First-principles data

At the DFT (LDA) level, TlGeVCl6 in P312, No. 149 shows a largest single-site spin moment (m_max) of 2.210 μ_B.

According to DFT-r2SCAN, the (11-20) surface of TlMnVCl6 in P312 (12.6 Å film) has a largest single-site spin moment (m_max) of 4.556 μ_B.

At the SCAN+rVV10 level, Cd4FeOTe3Se in P1, No. 1 shows a largest single-site spin moment (m_max) of 3.393 μ_B.

At the HSE12s level, BaIrPdO6 in P312, No. 149 shows a largest single-site spin moment (m_max) of 1.416 μ_B.

According to mBEEF, BaFe2F8 in C2 has a largest single-site spin moment (m_max) of 4.245 μ_B.

According to DFT-r2SCAN, a neutral K vacancy (next to 2 F and 4 H) in K4H3F in I4/mmm (32-atom cell) has a largest single-site spin moment (m_max) of 0.089 μ_B.

At the HISS level, a (1 0 0)-oriented surface of K2AgVSe4 in Fddd, No. 70 (4.4 Å thin film) shows a largest single-site spin moment (m_max) of 2.505 μ_B.

At the v2-sregTM level, SmOF in Pnma, No. 62 shows a largest single-site spin moment (m_max) of 4.884 μ_B.

According to r²SCAN+D3(BJ), a (11-20)-oriented surface of BaIrSbO6 in P312, No. 149 (5.3 Å thin film) has a largest single-site spin moment (m_max) of 0.000 μ_B.

At the r²SCAN+D3(BJ) level, neutral Hf(i) in La2HfO5 in C2/c, No. 15 (simulation box of 48 atoms) (remark: doubtful: differences from other cells or methods may come from unequal k-meshes, smearings or other settings) shows a largest single-site spin moment (m_max) of 0.408 μ_B.

At the HISS level, a (11-20)-oriented surface of RbCrSe2 in R-3m, No. 166 (7.6 Å thin film) shows a largest single-site spin moment (m_max) of 3.333 μ_B.

At the TASK level, Ca(Na) in CsNaPH in P3m1, No. 156 (1-in-9 replacement) (remark: doubtful: the result may have an error that comes from the set-up or the analysis) shows a largest single-site spin moment (m_max) of 0.061 μ_B.

At the HSEsol level, CmCd3O4 in Pm-3m, No. 221 shows a largest single-site spin moment (m_max) of 6.473 μ_B and a mixing energy relative to CmO and CdO in the Fm-3m structure of -77.48 meV/atom.

At the DFT (LDA) level, KFeO2 in I-42d, No. 122 shows a largest single-site spin moment (m_max) of 3.642 μ_B. When KFeO2 (Pbca) is measured, the ordered moment is 3.91 μB (for Fe).

According to DFT-r2SCAN, neutral V(Cl) in TlO3Cl in R3m, No. 160 (simulation box of 35 atoms) (remark: doubtful: the cell's symmetry or starting geometry may have kept it from a lower structure) has a largest single-site spin moment (m_max) of 0.289 μ_B.

At the AK13 level, NaCoF3 in Cmcm shows a largest single-site spin moment (m_max) of 2.788 μ_B. Experiment gives NaCoF3 (Pnma) an ordered moment of 2.89 μB (for Co, at 4 K, by neutron diffraction, on a powder).

At the DFT-HSE06 level, a (100) film of MgZn3O4 (about 11 Å thick, with Cu for the outermost Zn) shows a largest single-site spin moment (m_max) of 0.778 μ_B.

At the DFT-r2SCAN level, Si(O) (next to 4 Ca) in pyrochlore Ca2Ta2O7 (1-in-28 replacement) (remark: doubtful: two programs disagree under PBEsol) shows a largest single-site spin moment (m_max) of 0.864 μ_B.

According to DFT-r2SCAN, Re(Si) in Zn2SiO4 in I-42d, No. 122 (1-in-4 replacement) (remark: doubtful) has a largest single-site spin moment (m_max) of 0.524 μ_B.

According to DFT-PBEsol, the (001) surface of MoSn2O6 in P42/mnm (9.7 Å film) has a largest single-site spin moment (m_max) of 0.000 μ_B.

According to HISS, the (11-20) surface of IrCo3Ni2 in P3m1 (7.7 Å film) (remark: doubtful: the run may have ended in a false, metastable or unconverged electronic or spin state) has a largest single-site spin moment (m_max) of 2.252 μ_B.

At the DFT-PBEsol level, Au(Cu) in AgCuF6 in R-3, No. 148 (1-in-4 replacement) (remark: doubtful: two programs disagree under PBEsol) shows a largest single-site spin moment (m_max) of 0.656 μ_B.

At the DFT-PBEsol level, Li3Tl12SF14 in P1, No. 1 shows a largest single-site spin moment (m_max) of 0.345 μ_B.

At the DFT-PBEsol level, a (1 0 0)-oriented surface of CeCo2Ge2 in I4/mmm, No. 139 (8.0 Å thin film) shows a largest single-site spin moment (m_max) of 0.524 μ_B.